Q: What does DFT (PBE) give for a (11-20)-oriented 2H-ScCuO2 surface (film 6.4 angstroms in thickness)?
A: The electron affinity is 2.09 eV.

Task: estimate the DFT (PBE) result for a slab model of the (001) surface of In (approximately 7 Å thick, with Fe on the outermost In sites).
Answer: net moment 1.28 μB/atom

Q: What does r²SCAN+rVV10 give for In5PAs4 (R3m) (remark: doubtful: it includes the strain energy of another functional's geometry)?
A: The energy of formation is -0.35 eV/atom.

Q: What does LAK give for a (11-20)-oriented delafossite AgInO2 surface (R-3m) (film 4.9 angstroms in thickness)?
A: The calculated band gap is 0.96 eV.
Experimentally, bulk AgInO2 (3-layer polytype, R-3m) has a band gap of 2.1 eV (powder, diffuse reflectance).

Task: estimate the r2SCAN meta-GGA result for substitutional vanadium on the Ti site in a sheet of TiSe2 (sublattice concentration 1/12).
Answer: density of states within about 0.4 eV of the Fermi level 0.246 states/eV per atom, spin polarisation near the Fermi level 30.06 %, net spin moment of the cell 1.587 μB and largest spin moment on one atom 1.518 μB

Task: estimate the PET-MAD-S 1.6+D3(BJ) (machine-learned potential) result for a (1 1 0)-oriented chalcopyrite CuGaSe2 surface (I-42d) (film 8.0 angstroms in thickness).
Answer: surface energy 0.59 J/m2

Task: estimate the DFT (PBEsol) result for a (1 1 0)-oriented monoclinic CuTe2I surface (P21/c) (film 8.0 angstroms in thickness).
Answer: ionization energy 5.13 eV

Q: What does MACE-MPA-0 (machine-learned potential) give for substitutional Ag on the Hg site (Ag_Hg) (site 1 of 2) in trigonal CdHg2Se3 (P3m1) (sublattice concentration 1/8)?
A: The substitution energy is 0.25 eV.

Task: estimate the LAK result for rhombohedral Li2TaNbO6 (R3).
Answer: volume 10.9 Å³/atom

Task: estimate the r2SCAN meta-GGA result for Hf3As2S3 (P-62m).
Answer: density of states within about 0.4 eV of the Fermi level 0.135 states/eV per atom

Q: What does vdW-DF2 give for a neutral Li interstitial defect (Li_i) in NaCl-type YSb (32-site supercell, μ_Y at the Y-rich limit) (remark: doubtful: it includes the strain energy of another functional's geometry)?
A: The defect formation energy is 0.73 eV.

Task: estimate the MACE-MPA-0+D3(BJ) (machine-learned potential) result for CdZnSiO4 (I212121).
Answer: shear modulus (Hill average) 25.60 GPa, Young's modulus (Hill average) 70.95 GPa, Poisson's ratio (Hill average) 0.386, longitudinal speed of sound in a polycrystal 5.239 km/s, transverse speed of sound in a polycrystal 2.259 km/s and elastic Debye temperature 325.2 K

Task: estimate the HSEsol result for a slab model of the (001) surface of InI (approximately 12 Å thick, with K on the outermost In sites).
Answer: calculated smallest direct gap 2.613 eV

Task: estimate the vdW-DF-C09 result for a (0 0 1)-oriented cubic PdSb2 surface (Pa-3) (film 9.7 angstroms in thickness) (remark: doubtful: it includes the strain energy of another functional's geometry).
Answer: surface energy 0.87 J/m2

Q: What does r²SCAN+rVV10 give for rhombohedral Pb8SeS3Te4 (R-3m)?
A: The mean electron mass is 0.15 m_e.

Task: estimate the DFT (PBE) result for monoclinic Mg2Ag4SiGeTe8 (C2).
Answer: hole mass (harmonic mean over directions) 0.178 m_e